Computed values

* YAlF6 (#225): r2SCAN V/N 15.7 A^3/atom
* SrCaC4N4S4 (#5): PBEsol GH 15.76 GPa, Hill Young's modulus EH 39.94 GPa, ν (Hill average) 0.267, isotropic aggregate VP 4.528 km/s, speed of sound (shear waves, polycrystal) 2.552 km/s
* Si5GeSn4 (#119), at 4 GPa: OFR2 V/N 24.3 A^3/atom
* Ag3AsSe4 (#215): r2SCAN lattice parameter along the a axis 5.935 angstrom, density 5.675 g/cm^3, ⟨dNN⟩ 2.485 angstrom
* SrCa3O8 (#3): mTASK me* 1.67 mₑ
* Ga2Al2P3Sb (#35): HISS isotropic aggregate VP 6.319 km/s, speed of sound (shear waves, polycrystal) 3.670 km/s, Debye characteristic temperature from elastic data 432.0 K
* Co6Zn3Sn2Pb (#71): PBEsol magnetic moment per atom 0.11 Bohr magnetons per atom
* Cs3O4F (#139): r2SCAN lowest zone-center optical phonon frequency (negative if imaginary) 22.82 cm^-1
* Sr4As2ClBr (P2/m), +2% biaxial strain in the (100) plane, other dimensions held: r2SCAN ε(0) 15.3
* NaIn3 (#139): AM05 lowest zone-center optical phonon frequency (negative if imaginary) 69.64 cm^-1
* roquesite (CuInS2): r2SCAN lattice parameter along the a axis 5.521 angstrom, lattice parameter c 11.13 angstrom, density 4.748 g/cm^3, ⟨dNN⟩ 2.356 angstrom, closest interatomic contact involving copper 2.311 angstrom [experiment: a = 5.51, c = 11.06 Å (experimental value quoted from Hahn et al.), density = 4.71 g/cm³ (chalcopyrite)]
* ZnAl2O4 (#63): HSE06 E_f -2.58 eV/atom [experiment: ZnAl2O4 (Fd-3m): formation enthalpy = -2071 kJ/mol (298 K)]